Calculated properties

[r2SCAN] HfSnO4 in No. 65: lowest zone-center optical phonon frequency (negative if imaginary) = 121.2 cm⁻¹, κ_l,avg (300 K) = 32.74 W/mK, average lattice thermal conductivity of the isotopically pure crystal at 300 K = 33.35 W/mK
[mBEEF] CsPdO6Br in No. 149: volume per atom = 16.6 Å^3/atom
[PBEsol] Cd3SeTe2 in No. 15: volume per atom = 25.4 Å^3/atom
[vdW-DF2] Si2SSe3 in No. 8: calculated bandgap = 1.62 eV
[AM05] Cu2CdTiSTe3 in No. 8 (remark: doubtful: it includes the strain energy of another functional's geometry): ΔH_f = -0.33 eV atom⁻¹
[B3LYP] ScAlN2 in P-4m2: calculated lowest direct bandgap = 4.718 eV
[r2SCAN] BaCaLa2Ir in No. 123: ΔH_f = -0.36 eV atom⁻¹
[HSE06] Ge5C3 in Cm, -1% biaxial strain in the (001) plane: DOS within ~0.2 eV of E_F = 0.097 states/eV per atom, strain energy = 2.493 meV/atom, average in-plane stress (tensile positive) = -2.928 GPa
[HSE06] ZnTaVO6 in P1, +3% biaxial strain in the (001) plane, other dimensions held: calculated lowest direct bandgap = 4.080 eV
[BEEF-vdW] MgTiIrRh in No. 216: bulk elastic modulus = 172 GPa
[PET-OMat-S (machine-learned potential)] MgYAu2Zn2 in No. 164: G_Hill = 30.87 GPa, Hill-averaged Young's modulus = 81.78 GPa, elastic modulus C11 = 147.1 GPa, elastic modulus C12 = 80.20 GPa, elastic modulus C13 = 47.28 GPa, elastic modulus C33 = 91.40 GPa
[r2SCAN] BaAs2 in No. 11: density ρ = 5.429 g cm⁻³, mean nearest-neighbor separation = 2.789 angstrom, cell parameter a = 4.880 angstrom, unit cell dimension b = 3.967 angstrom, c lattice constant = 9.183 angstrom, β (conventional cell) = 98.83 °
[HISS+SOC] TaSe2 in No. 187, -3% (0001) biaxial strain: calculated bandgap = 0.00 eV; vs observed: unstrained TaSe2 (P63/mmc): band gap 0 eV (a metal, no gap)
[LDA] YCo2Ni2Sn in Cmmm: DOS within ~0.4 eV of E_F = 1.175 states/eV per atom, spin polarization near the Fermi level = -37.38 %, max. atomic spin moment m_s = 0.901 Bohr magnetons
[PBEsol] Nb3Pd in Cmmm: volume per atom = 16.7 Å^3/atom
[PBEsol] MgGeO3 in No. 155: G_Hill = 102.2 GPa, Hill-averaged Young's modulus = 258.6 GPa, elastic modulus C11 = 319.5 GPa, elastic modulus C12 = 128.9 GPa, elastic modulus C13 = 100.0 GPa
[HSE06] LuZnPO in No. 166, -2.4% strain along the [1-100] axis, no transverse cell relaxation: calculated bandgap = 1.63 eV
[PET-MAD-S 1.6 (machine-learned potential)] Ca2SnO4 in No. 55, -1.5% (001) biaxial strain: lowest zone-center optical phonon frequency (negative if imaginary) = 109.0 cm⁻¹
[PBEsol] VMoC2 in No. 160, fixed TiMoC2 cell: DOS within ~0.2 eV of E_F = 0.529 states/eV per atom, mean magnitude of the group velocity on the Fermi surface = 3.486 10⁵ m/s, unscreened plasma energy averaged over polarisation directions = 4.202 eV, in-plane Drude plasma frequency = 3.852 eV, ħω_p,c = 4.827 eV, direction-averaged resistivity scaling figure of merit (ρ_0λ) = 10.47 10⁻¹⁶ Ω m²
[PBEsol] MgLa3O in No. 221: bulk elastic modulus = 61 GPa
[HSE06] Rb3LuBr4Cl2 in No. 2: calculated bandgap = 5.62 eV
[LDA] SrMgMnPt2 in No. 119 (remark: not the ground state): DOS within ~0.2 eV of E_F = 0.413 states/eV per atom, spin polarization near the Fermi level = -31.77 %, max. atomic spin moment m_s = 3.731 Bohr magnetons
[HSE06] Si4Ge3C in No. 8: volume per atom = 18.2 Å^3/atom
[r2SCAN+D3(BJ)] Ge3S4Se2 in No. 156: density ρ = 4.481 g cm⁻³, mean nearest-neighbor separation = 2.444 angstrom, cell parameter a = 3.471 angstrom, c lattice constant = 17.90 angstrom, average Ge-site bond length (6 nearest neighbors) = 2.454 angstrom
[PBEsol] AuSnSb in No. 216: lowest zone-center optical phonon frequency (negative if imaginary) = 93.11 cm⁻¹
[PBEsol] LiAgS in Cmme: electron effective mass m* = 0.41 m_0
[PBEsol] Rb2NaIrCl6 in No. 87: elastic modulus C33 = 36.26 GPa, elastic modulus C44 = 3.38 GPa, Poisson's ratio (Voigt–Reuss–Hill average) = 0.367, aggregate compressional wave velocity V_P = 2.942 km/s, speed of sound (shear waves, polycrystal) = 1.348 km/s, elastic-constant Debye temperature T_D = 153.4 K
[rev-vdW-DF2] CaPdCu in Imma: DOS within ~0.2 eV of E_F = 0.305 states/eV per atom
[PET-OMat-S+D3(BJ) (machine-learned potential)] Zn4Sn3GeN8 in No. 1, P = 5 GPa: lowest zone-center optical phonon frequency (negative if imaginary) = 97.00 cm⁻¹
[RPA@r2SCAN] HfTaGaC in No. 164: ΔH_f = -0.70 eV atom⁻¹
[HSE06] K2Tl2SeS3 in No. 42: calculated bandgap = 2.20 eV
[HSE06] Hf2Pt3 in I4/mmm: lowest zone-center optical phonon frequency (negative if imaginary) = 73.10 cm⁻¹